First-principles data

Q: What does DFT (PBE) give for HfZrN$_2$(010) surface [#12] (thickness t = 8.0 Å)?
A: The work function is 3.18 eV.

Q: What does DFT (PBEsol) give for B2 TiOs(110) surface (thickness t = 10.8 Å)?
A: The work function is 4.78 eV.

Task: estimate the DFT (PBEsol) result for the (100) surface of RhCuAl4 [I422] (9.1 Å film).
Answer: work function 4.29 eV

Q: What does WC give for Cu$_3$Ni(111) surface [#221] (thickness t = 4.1 Å)?
A: The work function is 5.00 eV.

Task: estimate the DFT (PBE) result for a (100) film of tin (with a thickness of about 9 Å).
Answer: work function 4.03 eV

Task: estimate the optB86b-vdW result for a (11-20) film of ZnSiPAs (thickness t ≈ 8 Å (ordered-cell indices), Sb substitution at the outermost As sites).
Answer: work function 4.89 eV

Q: What does r²SCAN+rVV10 give for CoAuSi$_2$(100) surface [#31] (thickness t = 3.5 Å)?
A: The work function is 4.90 eV.

Q: What does r2SCAN meta-GGA give for a neutral Ga vacancy in a sheet of InGaSe2 (48-atom cell)?
A: The work function is 5.65 eV.

Q: What does PBE+D3(BJ) give for a sheet of SnCuO$_2$ [#99] (thickness of 2 layers)?
A: The work function is 5.09 eV.

Task: estimate the DFT-LDA result for Ga substituting for Nb ($\mathrm{Ga_{Nb}}$) in a sheet of NbMoSe$_4$ (x_Ga = 25%).
Answer: work function 5.60 eV

Task: estimate the optB86b-vdW result for TiTaCN(11$\bar{2}$0) surface [#160] (thickness t = 9.2 Å).
Answer: work function 3.84 eV

Task: estimate the r2SCAN meta-GGA result for a sheet of carbon [#166] (thickness of 2 layers) (remark: doubtful).
Answer: work function 4.34 eV
Measurements on C (graphene, P63/mmc) find a work function of 4.6 eV (monolayer).